Simulation summary

rhombohedral Pb3ZnSe2Te2 (R3m) by DFT (PBEsol) -> mass density 8.091 g/cm^3, mean distance to the closest neighbouring atom 2.954 angstrom, cell length a 4.291 angstrom, c-axis lattice parameter 42.47 angstrom, average distance from the Zn site to its 6 nearest neighbors 2.850 angstrom
α-cristobalite GeO2 (P41212) by rev-vdW-DF2 -> mean atomic volume 14.6 A^3/atom; vs observed: GeO2 (P42/mnm): volume = 9.26 Å³/atom (diffraction)
K2AgLiTeSe (I212121) by r²SCAN+D4 (remark: doubtful) -> directionally averaged hole effective mass (harmonic mean) 0.539 m₀
monoclinic AgPbInS3 (Cm) by optB88-vdW+U -> electron effective mass 0.47 m₀
orthorhombic Ta2NbW3 (Cmmm) by MACE-MPA-0 (machine-learned potential) -> polycrystalline shear modulus in the Voigt-Reuss-Hill approximation 93.60 GPa, Young's modulus (Voigt–Reuss–Hill average) 253.7 GPa, ν_H 0.355, polycrystalline longitudinal sound velocity 5.046 km/s, S-wave velocity of the polycrystalline material 2.390 km/s, Debye temperature Θ_D from the average sound velocity 311.4 K
Cu2ZnSnS4 (P-42m), -1.2% biaxial strain in the (001) plane by rVV10 -> electronic density of states near the Fermi level (within about 0.2 eV) 0.109 states/eV per atom, elastic strain energy 1.526 meV/atom, avg. in-plane stress (+ = tension) -0.949 GPa
rhombohedral RaNiBr6 (R-3m) by r2SCAN meta-GGA -> calculated bandgap energy 0.00 eV
rhombohedral MgY2Se4 (R-3m) by HSE06+D3(BJ) -> calculated lowest direct band-gap energy E_dir 2.655 eV